Calculated properties

| compound | space group | case | expt. | method | result |
|---|---|---|---|---|---|
| cubic Sr$_2$FeAsO$_6$ | Fm-3m, no. 225 | - | - | r2SCAN | volume 11.4 Å^3/atom |
| Fe3V2O8 | C2/m | - | - | r2SCAN+U | computed bandgap energy 0.00 eV |
| monoclinic TlTiCl$_3$ | C2/m, no. 12 | - | - | r2SCAN+U+rVV10 | magnetic moment 0.00 μ_B/atom |
| Cs2I6Pd | I4/mmm, no. 139 | - | - | HSE06 under pressure (with r2SCAN+rVV10's cells and pressures) | HSE06 volume deformation potential of the minimum direct band gap 3.34 eV |
| MnP-type rhodium germanide | - | spin-paired calculation | RhGe (Pnma): volume 15.01 Å³/atom (diffraction) | r2SCAN | volume 15.1 Å^3/atom |
| trigonal CsBe$_2$Br$_2$F$_3$ | P-3m1, no. 164 | - | - | HSE06 | volume 26.6 Å^3/atom |
| CrB-type niobium monoboride | - | - | - | r2SCAN | formation energy -0.85 eV atom⁻¹ |
| CoCrMgO4 | Imma, no. 74 | - | - | r2SCAN+U | ρ 4.76 g/cm^3 |
| kesterite-type copper zinc tin sulfide | - | - | - | HSE06 | computed bandgap energy 1.31 eV |
| cubic Ba$_3$MnO$_4$ | Fm-3m, no. 225 | - | - | r2SCAN | formation energy -2.23 eV atom⁻¹ |
| cubic GaAsH$_2$ | P2$_1$3, no. 198 | - | - | HSE06 | computed bandgap energy 3.83 eV |
| rhombohedral cadmium selenite (CdSeO$_3$) | R3c, no. 161 | - | CdSeO3 (Pnma): volume 13.43 Å³/atom (298 K, diffraction) | r2SCAN | volume 13.9 Å^3/atom |
| hexagonal HfIrBe | P-62m, no. 189 | - | - | r2SCAN | volume 15.1 Å^3/atom |
| Cs2Mn2O3N | R3 | - | - | r2SCAN+rVV10 | formation energy -1.55 eV atom⁻¹ |
| monoclinic NaTaB$_2$O$_6$ | P2$_1$, no. 4 | - | - | HSE06 | computed smallest direct band-gap energy E$_g$,dir 5.85 eV; ρ 3.97 g/cm^3; formation energy with respect to competing phases 18 meV/atom |
| monoclinic LaO$_2$ | C2/m, no. 12 | - | - | HSE06 | computed bandgap energy 4.25 eV |
| cubic Hg$_2$Zn$_2$OF$_6$ | Fd-3m, no. 227 | - | - | r2SCAN | ion-clamped dielectric constant (r²SCAN) 3.43 |
| tetragonal V$_4$O$_3$ | P4/nmm, no. 129 | - | - | r2SCAN | ρ 5.81 g/cm^3; E$_{coh}$ per atom 5.76 eV atom⁻¹ |
| defect chalcopyrite zinc indium selenide | - | - | - | r2SCAN | formation energy -0.76 eV atom⁻¹ |
| tetragonal LiRu$_3$Si$_2$ | I4/mmm, no. 139 | element: Si | - | r2SCAN | average screening-induced shift of the silicon 2p3/2 level -0.09 eV |
| Al2LuO6Y | Pmc21, no. 26 | - | - | r2SCAN | volume 10.1 Å^3/atom |
| orthorhombic CuPdO$_2$ | Pmna, no. 53 | - | - | PBE | magnetic moment 0.00 μ_B/atom |
| tetragonal Tl$_2$VBr$_4$F$_2$ | I4/mmm, no. 139 | - | - | constrained RPA (on r2SCAN's bands without spin) | interionic electron-transfer cost normalised to the hopping-induced spread of the orbitals 6.13; U_cRPA/W for the frontier d states 4.53; cRPA Hubbard U for the frontier d bands 2.6 eV |
| orthorhombic silver nitrite (AgNO$_2$) | Imm2, no. 44 | - | density 4453 kg/m³ (298 K) | HSE06 | computed smallest direct band-gap energy E$_g$,dir 4.26 eV; ρ 3.90 g/cm^3; formation energy with respect to competing phases 103 meV/atom |
| tetragonal K$_2$LiVO$_4$ | I-4, no. 82 | - | - | HSE06 | computed smallest direct band-gap energy E$_g$,dir 5.65 eV |
| tetragonal Ti$_5$ZnGa$_2$ | I4/mcm, no. 140 | - | - | r2SCAN | ρ 5.73 g/cm^3; formation energy with respect to competing phases 7 meV/atom; E$_{coh}$ per atom 4.22 eV atom⁻¹; density of states at the Fermi level 0.66 per eV per atom |
| triclinic Pr$_{10}$Si$_6$O$_{20}$(CN$_2$)N$_4$ | P-1, no. 2 | - | - | r2SCAN | volume 13.8 Å^3/atom |
| Ca3Al | P63/mmc | - | - | r2SCAN | formation energy -0.10 eV atom⁻¹ |
| orthorhombic Sr$_2$Co$_2$O$_5$ | Pmc2$_1$, no. 26 | - | - | r2SCAN+U+rVV10 | maximum altermagnetic spin splitting 0.17 eV; average AM spin splitting 0.017 eV; energy of the lowest non-altermagnetic order relative to the lowest altermagnetic order 21.4 meV per magnetic atom |
| Mg2MnWO6 | R3 | - | - | r2SCAN+U | magnetic moment 0.00 μ_B/atom |
| hexagonal Tl$_2$LaF$_5$ | P6$_3$/mmc, no. 194 | - | - | PBE | computed smallest direct band-gap energy E$_g$,dir 3.51 eV |
| CuMnO3 | P-1 | - | - | PBE | volume 9.9 Å^3/atom |